Computed values

| formula | symmetry | system | functional | remark | result | experimental value |
|---|---|---|---|---|---|---|
| monoclinic Ge₅Si | P2₁, No. 4 | B replacing Si (B_Si), on 1 of 4 sublattice sites | r²SCAN | doubtful: it includes the strain energy of another functional's geometry | energy of substitution 1.0 eV | - |
| SnSi2Ge3 | I-4m2 | (100) surface, 4.1 Å film, hydrogen-capped | GGA-PBEsol | - | centre-to-centre vertical distance between the film's highest and lowest atoms other than hydrogen 2.133 angstrom; smallest separation between two non-hydrogen atoms 2.376 angstrom | - |
| Te5Se | C2 | (100) surface, 17.6 Å film | HSE | - | calculated smallest valence-to-conduction band gap at the same k-point 1.022 eV | - |
| monoclinic AlScIn₂O₆ | Cm, No. 8 | - | LDA | - | calculated energy gap 2.1 eV | - |
| fluorite europium(II) fluoride | - | - | SevenNet-0 (machine-learned potential) | - | V/N 17 A^3/atom | volume 16.23 Å³/atom (diffraction) |
| trigonal ordered InSe₀.₅S₀.₅ | P3̄m1, No. 164 | nanosheet, 3-layer-thick film | HSE | - | calculated energy gap 1.8 eV | - |
| hexagonal NbZrN₂ | P6̄m2, No. 187 | - | r²SCAN | - | V/N 11 A^3/atom | - |
| monoclinic ordered Ga₀.₂₅Al₀.₇₅P₀.₂₅Sb₀.₂₅As₀.₅ | Pm, No. 6 | - | PET-OMAD-S (machine-learned potential) | - | K_0 64 GPa | - |
| In | I4/mmm | (001) surface, 4.5 Å film | GGA-PBEsol | - | density of electronic states g(E) within roughly 0.2 eV on either side of the Fermi level 0.699 states/eV per atom | - |
| α-HGaO2 | Pnma | (010) surface, 7.4 Å film | HSE06@PBE | - | calculated energy gap 4.3 eV | HGaO2 (Pnma): band gap 4.9 eV (nanostructure, UV-vis absorption) |
| hexagonal LuCsAsBr | P6̄m2, No. 187 | neutral O interstitial defect (Oᵢ), cell size N_atoms = 32 | BLYP | doubtful: the moment doesn't fit the electron count, so bands are partly filled on this k-mesh | total magnetic moment per cell 1.899 μB; largest on-site spin moment 1.007 μB | - |
| orthorhombic GeSi₂N₄ | Imma, No. 74 | S replacing N (S_N) (next to 1 Ge and 3 Si), on 1 of 16 sublattice sites | LDA | doubtful: it includes the strain energy of another functional's geometry | energy of substitution 3.8 eV | - |
| orthorhombic BeGeCTe | I2₁2₁2₁, No. 24 | neutral Be vacancy (V_Be), +3% biaxial strain in the (010) plane of the ordered structure, 32-atom supercell | GGA-PBEsol | - | average displacement of first-nearest-neighbor atoms away from the defect site 0.226 angstrom; maximum host-atom displacement Δr_max 0.246 angstrom | - |
| (0001) rhombohedral lanthanum oxyfluoride surface | - | 13.4 Å slab | SevenNet-0 (machine-learned potential) | - | surface formation energy 0.8 J/m^2 | - |
| tetragonal YGe₂TaO₈ | I4̄, No. 82 | - | GGA-PBEsol | - | mean electronic dielectric constant ε_∞ 4.959; static refractive index n(0) averaged over directions 2.227; optical birefringence (extraordinary minus ordinary) -0.087 | - |
| roquesite (copper indium sulfide) | - | Si replacing In (Si_In), 12.5% Si substitution | GGA-PBEsol | - | cell parameter a 5.461 angstrom; unit-cell parameter c 11.02 angstrom; mean dopant–neighbour distance over the 4 closest atoms 2.209 angstrom; volumetric strain based on volume per atom -1.308 % | - |
| tetragonal RuNi₂CoSi₈ | P4/mmm, No. 123 | - | GGA-PBE | - | ρ_calc 5.082 g/cc; average nearest-neighbour interatomic distance 2.343 angstrom; cell parameter a 5.506 angstrom; unit-cell parameter c 5.410 angstrom; average distance between Ni and its 8 nearest neighbours 2.365 angstrom; average distance between Co and its 8 nearest neighbours 2.329 angstrom | - |
| Cd2TeS | P-4m2 | - | GGA-PBEsol | - | cell parameter a 4.368 angstrom; unit-cell parameter c 6.130 angstrom | - |
| Sn2S3Se | Cm | sheet, 1 layer | HSE | - | calculated smallest valence-to-conduction band gap at the same k-point 1.889 eV | - |
| tetragonal AlIn₆As₇ | I4̄m2, No. 119 | neutral As vacancy (V_As) (site 2 of 4), cell size N_atoms = 28 | GGA-PBEsol | doubtful | total magnetic moment per cell 0.394 μB; largest on-site spin moment 0.024 μB | - |
| Si2CN4 | Aea2 | (100) surface, 13.8 Å film | PW91 | doubtful: it includes the strain energy of another functional's geometry | surface formation energy 1.2 J/m^2 | - |
| monoclinic ordered Sn₀.₇₅Ge₀.₂₅ | Cc, No. 9 | - | rSCAN | - | calculated energy gap 0.0 eV | - |
| (112̄0) trigonal ordered In₀.₂₅Al₀.₇₅N surface | P3m1, No. 156 | 8.0 Å slab | r²SCAN | - | calculated smallest valence-to-conduction band gap at the same k-point 1.724 eV | - |
| InGaS3 | R3c | - | GGA-PBEsol | - | K_0 87 GPa | - |